Calculated properties

| Compound | Symmetry | Case | experiment | Theory | Result |
|---|---|---|---|---|---|
| wurtzite-derived magnesium germanium nitride | - | - | a = 5.494, b = 6.611, c = 5.166 Å (wurtzite-derived orthorhombic, powder, on the paper's own axes), density = 4.41 g/cm³ (X-ray density, X-ray powder diffraction) | DFT-PBEsol | unit-cell parameter a 5.499 angstrom; unit-cell edge length b 6.620 angstrom; lattice parameter c 5.174 angstrom; ρ_calc 4.407 g cm⁻³; mean nearest-neighbour distance 1.913 angstrom; d_min(N–first shell) 1.853 angstrom |
| Li2HfO3 | C2/m | +2% biaxial strain in the (001) plane | unstrained Li2HfO3 (Cc): density = 6.54 g/cm³ (directly measured, not X-ray density) | DFT (LDA) | unit-cell parameter a 9.528 angstrom; unit-cell edge length b 4.206 angstrom; lattice parameter c 3.129 angstrom; ρ_calc 6.367 g cm⁻³; mean nearest-neighbour distance 1.983 angstrom; d_min(O–first shell) 1.933 angstrom |
| Al3In | I4/mmm | +1% biaxial strain in the (001) plane | - | DFT-PBEsol | unit-cell parameter a 4.273 angstrom |
| trigonal NbHf5CN5 | P3m1 | - | - | DFT-PBE | unit-cell parameter a 3.216 angstrom; lattice parameter c 15.69 angstrom; ρ_calc 12.61 g cm⁻³; mean nearest-neighbour distance 2.261 angstrom; d_min(Nb–first shell) 2.258 angstrom; largest Nb–ligand distance in the first coordination shell 2.261 angstrom |